First-principles data

r2SCAN gives ZrN (zirconium mononitride) (space group P-62m, #189) a lowest Γ-point phonon frequency excluding acoustic modes (imaginary reported as negative) of 131.3 cm-1.
r2SCAN50 predicts that AsGaIn2P2 (space group I-4m2, #119) (-1.5% equibiaxial strain in (001)) has a computed direct gap E_g,dir of 3.490 eV.
r2SCAN predicts that AgHg2InSe4 (space group I-42m, #121) has an E_form of -0.39 eV per atom.
PET-MAD-S 1.6 (machine-learned potential) gives ScCu4Cd (space group F-43m) (+2.4% biaxial strain in the (110) plane) a lowest Γ-point phonon frequency excluding acoustic modes (imaginary reported as negative) of 110.7 cm-1.
SevenNet-l3i5 (machine-learned potential) gives As2CsHg2Rb (space group P-3m1, #164) a second-order elastic constant C44 of 6.62 GPa, a Poisson's ratio (Voigt–Reuss–Hill average) of 0.296, a speed of sound (longitudinal, polycrystalline) of 2.486 km/s, a speed of sound (shear waves, polycrystal) of 1.339 km/s and a θ_D from the mean sound velocity of 135.7 K.
r2SCAN+D3(BJ) predicts that GeF4 (germanium(IV) fluoride) (space group I-43m, #217) (at a pressure of 1 GPa) has a lowest Γ-point phonon frequency excluding acoustic modes (imaginary reported as negative) of 161.8 cm-1.
HSE06 predicts that Hf4Al2CB (space group P-3m1) (remark: doubtful: it includes the strain energy of another functional's geometry) has an E_form of -0.60 eV per atom.
optB88-vdW predicts that B2HfMo (space group Amm2, #38) has an E_form of -0.76 eV per atom.
LDA predicts that IrKS2 (space group R-3m, #166) has a mean density of states in a window of roughly ±0.2 eV centred on E_F of 0.262 states/eV per atom and a Fermi-surface average of v_F of 2.342 10⁵ m/s.
r2SCAN gives MoP (molybdenum monophosphide) (space group P-6m2, #187) (+3% equibiaxial strain in (11-20)) a mean density of states in a window of roughly ±0.2 eV centred on E_F of 0.390 states/eV per atom, a Fermi-surface average of v_F of 6.178 10⁵ m/s, a strain energy per atom of 37.43 meV/atom and an average in-plane normal stress (+ tensile, − compressive) of 13.44 GPa.
SevenNet-l3i5 (machine-learned potential) gives Sr2CuZnO4 (space group P4/mmm) (on the lattice of Ba2CuZnO4) a lowest Γ-point phonon frequency excluding acoustic modes (imaginary reported as negative) of -70.33 cm-1.
PBEsol predicts that CuGaSe4Si (space group I-4, #82) has a computed direct gap E_g,dir of 1.423 eV.
SOGGA11 predicts that Sr2CaIn3Bi6 (space group C2/m) has a mean density of states in a window of roughly ±0.4 eV centred on E_F of 0.462 states/eV per atom.
HSE06 gives MoO3 (space group P63) (-1.2% biaxial strain in the (10-10) plane) a computed bandgap energy of 3.50 eV. Measurements on unstrained MoO3 (Pnma) find a band gap of 2.9 eV.
vdW-DF2 predicts that NiCuAl2 (space group P-6m2) (remark: doubtful: it includes the strain energy of another functional's geometry) has an E_form of -0.27 eV per atom.
DD-r2SCANH predicts that wurtzite zinc telluride (space group P6_3mc, #186) (+2.4% (10-10) biaxial strain, out-of-plane dimension fixed) has a computed bandgap energy of 2.23 eV. When ZnTe (P63mc) is measured, the band gap is 2.3 eV (nanostructure, micro-photoluminescence of single nanowires at room temperature).
PET-OMat-S (machine-learned potential) predicts that AlFe2Mo (space group Fm-3m, #225) (remark: not the ground state) has a V/N of 12.5 Å^3/atom.
r2SCAN predicts that Hf5In2Ti (space group C222, #21) has an average distance from Hf to its 12 nearest neighbors of 3.112 angstrom.
r2SCAN predicts that Pb2S3Tl2 (space group C2/m, #12) has an E_form of -0.57 eV per atom.
PBEsol predicts that Mg3S2Se4Zn3 (space group Cm, #8) (uniaxial strain ∥ [010]: +1%) (remark: without LO-TO splitting) has a highest phonon wavenumber at q = 0 (without LO–TO splitting) of 341 cm-1.
optB88-vdW gives CGaHfTi (space group P-3m1, #164) (remark: doubtful: it includes the strain energy of another functional's geometry) an E_form of -0.83 eV per atom.
PET-OMat-S (machine-learned potential) gives AlCuIn4S8 (space group P-42m, #111) a lowest Γ-point phonon frequency excluding acoustic modes (imaginary reported as negative) of 50.89 cm-1.
PBEsol predicts that CoGe2Ni4PdPt2Si2 (space group I4mm, #107) has an E_form of -0.52 eV per atom.
PET-OMat-S (machine-learned potential) gives BaCaRh2Ge2 (space group P4mm) a polycrystalline shear modulus in the Voigt-Reuss-Hill approximation of 29.96 GPa, an E_VRH of 73.32 GPa, a second-order elastic constant C11 of 105.7 GPa, a second-order elastic constant C12 of 34.15 GPa, a second-order elastic constant C13 of 25.40 GPa and a second-order elastic constant C33 of 48.51 GPa.